## FeB-type titanium monosilicide, (010) slab, 5.5 Å thick layer
r²SCAN results
electron work function: 4.1 eV

## δ′-dititanium nitride (I41/amd), (001) slab, 8.8 Å thick layer
PBE results
electron work function: 3.5 eV

## Ga3 Lu1 (Pm-3m), (111) slab, 12.2 Å thick layer
PBEsol results
electron work function: 4.2 eV

## PdSe2 (Pa-3), (010) surface, 12.5 Å film
PBE results
electron work function: 4.9 eV
measured: PdSe2 (puckered pentagonal layered, Pbca): work function = 4.88 eV (film, 20 layers, Kelvin probe force microscopy)

## Al1 As1 Fe6 N2 (I-42m), (100) slab, 10.4 Å thick layer
PBE results
electron work function: 4.1 eV

## C1 Ti1 W1 (P3m1), (11-20) slab, 7.5 Å thick layer
PBE results
electron work function: 3.6 eV

## Fe1 Pt1 (R-3m), (10-10) slab, 3.9 Å thick layer
PBE results
electron work function: 4.9 eV

## Ni1 Pt1 (R-3m), (11-20) slab, 9.4 Å thick layer
LDA results
electron work function: 4.9 eV

## Pd1 Si2 Ti1 (P21/m), (010) slab, 3.5 Å thick layer
PBE results
electron work function: 4.3 eV

## C2 Mo1 Si1 (R3m), (11-20) slab, 6.2 Å thick layer
PBE results
electron work function: 4.6 eV

## Mo1 Re1 S4 (C2/m), 2D form, 1 layer thick
rev-vdW-DF2 results
electron work function: 4.6 eV

## hafnium carbide, (110)-oriented film, thickness ≈ 10 Å
PBE results
electron work function: 3.5 eV

## Cd1 Li1 Sn1 (P63/mmc), (11-20) slab, 7.2 Å thick layer
PBEsol results
electron work function: 4.4 eV

## Al2 Y3 (P42/mnm), (100) slab, 4.1 Å thick layer
r²SCAN results
electron work function: 3.2 eV

## Ni1 Si1 Ta1 (F-43m), (110) slab, 7.9 Å thick layer
WC results
remark: doubtful
electron work function: 4.6 eV

## ZrSi2 (Cmcm), (001) surface, 3.7 Å film
PBE results
electron work function: 4.2 eV
measured: ZrSi2 (Cmcm): work function = 3.95 eV